DFT results

| compound | symmetry | case | functional | remark | result | experiment |
|---|---|---|---|---|---|---|
| HgMn3STe3 | Amm2 | - | PBEsol | not the ground state | energy of formation 0.00 eV/atom | - |
| NiWO4 | P2/c | -3% biaxial strain in the (100) plane | r2SCAN+rVV10 | not the ground state | largest spin moment on one atom 1.681 μB | NiWO4 (P2/c): ordered moment 2.25 μB (for Ni, by neutron diffraction, on a single crystal) |